1. c-silicon: DFT (LDA) (remark: without LO-TO splitting) highest-frequency Γ mode without LO–TO splitting 520 1/cm [experiment: highest zone-centre phonon = 521 cm⁻¹ (diamond, Raman scattering)]
2. CsLiTe2 (P63/mmc): DFT-HSE06 calculated min. direct gap 0.779 eV
3. Na₃VO₄ (sodium orthovanadate) (I-42m, No. 121): DFT-PBEsol calculated bandgap energy 3.9 eV
4. R-Nb2O5 (C2/m), -2% biaxial strain in the (001) plane: SevenNet-0 (machine-learned potential) cell volume per atom 14 Å3/atom [experiment: unstrained Nb2O5 (C2/m): volume = 14.64 Å³/atom (diffraction)]
5. CaHf₂Pb₂ (P4/nmm, No. 129): MACE-MPA-0 (machine-learned potential) second-order elastic constant C44 25.67 GPa
6. CaV₂O₆ (calcium metavanadate) (C2/m, No. 12), at 1.5 GPa: DFT-PBE lowest zone-centre optic mode frequency (negative when imaginary) 105.8 1/cm, relative permittivity εr (electronic contribution, averaged over directions) 4.029, n_avg (long-wavelength limit, mean over directions) 2.007
7. TiSiC₂ (R3m, No. 160): DFT-PBEsol mass density 3.577 g/cc, mean nearest-neighbour (NN) spacing 1.928 Å, cell parameter a 3.169 Å, cell length c 16.00 Å, average distance from the Ti site to its 4 nearest neighbors 2.012 Å
8. gamma′-Fe₃PdN: RPBE cell volume per atom 12 Å3/atom
9. ordered Mg₀.₂₅Zn₀.₇₅O (R-3m, No. 166): DFT-PBE cell parameter a 3.051 Å, cell length c 29.82 Å, mass density 5.894 g/cc, mean nearest-neighbour (NN) spacing 2.149 Å
10. LiHg2 (P6/mmm): DFT-PBEsol ρλ along the c-axis 10.11 10⁻¹⁶ Ω m²
11. SnO (tin monoxide) (R-3m, No. 166), on the lattice of NiO: DFT-PBE maximum phonon frequency at Γ (simulation cell) 549.9 1/cm
12. AlNi (R-3m, No. 166), +1.5% biaxial strain in the (0001) plane: PET-MAD-S 1.6 (machine-learned potential) total energy per atom referenced to zero strain 3.962 meV per atom, average in-plane stress (tensile positive) 3.330 GPa
13. Y₃ScSi₆N₈O₆ (Cm, No. 8): DFT-HSE06 calculated bandgap energy 4.0 eV
14. HfZr2Ti3N6 (Cm): MACE-MPA-0 (machine-learned potential) formation energy per atom -1.7 eV/atom
15. CoPtNiAl₃ (Amm2, No. 38): SCAN calculated bandgap energy 0.0 eV
16. gamma-vanadium dihydride (Fm-3m, No. 225): DFT-PBE lowest zone-centre optic mode frequency (negative when imaginary) 1150 1/cm
17. PtSTe (R3m, No. 160): r²SCAN+rVV10 (remark: without LO-TO splitting) highest-frequency Γ mode without LO–TO splitting 240 1/cm
18. CuIn (R-3m, No. 166): DFT-PBEsol cell volume per atom 17 Å3/atom
19. TiPtSi₄ (F222, No. 22), at 20 GPa: rev-vdW-DF2 cell volume per atom 13 Å3/atom
20. Ta₂NbSi₆ (C222, No. 21), -1.5% biaxial strain in the (001) plane: DFT-PBEsol average DOS within approximately ±0.2 eV of the Fermi level 0.393 states/eV per atom, total energy per atom referenced to zero strain 9.624 meV per atom, average in-plane stress (tensile positive) -7.043 GPa
21. ordered Ba₀.₅Sr₀.₅TiO₃ (Cm, No. 8): DFT-PBEsol (remark: doubtful) harmonic average of the effective mass of holes over crystal directions 1.175 m_e
22. Cu2Zn3O5 (Imm2): DFT-PBEsol magnetic moment 0.1 μ_B/atom
23. YAlInN₃ (P3m1, No. 156): r²SCAN+rVV10 formation energy per atom -1.0 eV/atom
24. ordered Ge₀.₁Si₀.₉ (R3m, No. 160): AM05 (remark: doubtful: it includes the strain energy of another functional's geometry) formation energy per atom 0.0 eV/atom
25. Cu2O (Pn-3m): DFT-PBE Poisson's ratio νH in the Hill approximation 0.475 [experiment: Poisson's ratio = 0.453 (Cu2O type, 293 K, Hill average from single-crystal elastic constants, ultrasonic pulse)]
26. Hf₂TiMoSi₂ (P2₁/m, No. 11), +1.2% biaxial strain in the (010) plane: MACE-MPA-0 (machine-learned potential) cell volume per atom 17 Å3/atom
27. KIrMnAs₂ (I-4m2, No. 119): DFT-PBEsol magnetic moment 0.4 μ_B/atom
28. PdCrO₂ (C2/m, No. 12), -1.5% biaxial strain in the (001) plane: PET-OMat-S (machine-learned potential) total energy per atom referenced to zero strain 4.733 meV per atom, average in-plane stress (tensile positive) -4.372 GPa
29. spinel cobalt(II,III) oxide: CHGNet 0.3.0 (machine-learned potential) (remark: without LO-TO splitting) highest-frequency Γ mode without LO–TO splitting 431 1/cm [experiment: highest zone-centre phonon = 689.6 cm⁻¹ (polycrystal, 295 K, Raman)]
30. Nb₂MoO₆ (P4₂/mnm, No. 136): DFT-PBEsol average DOS within approximately ±0.4 eV of the Fermi level 0.397 states/eV per atom
31. FeAl (Pm-3m), at 5 GPa: DFT-r2SCAN average DOS within approximately ±0.2 eV of the Fermi level 0.980 states/eV per atom, average vF 3.373 10⁵ m/s, spin polarization around the Fermi energy -81.45 %, largest on-site spin moment 0.805 Bohr magnetons [experiment: FeAl (Pm-3m) at ambient pressure: ordered moment = 0 μB (for Fe)]
32. TaSbO₅ (Pm, No. 6), at 6 GPa: HSE06@PBE calculated min. direct gap 4.539 eV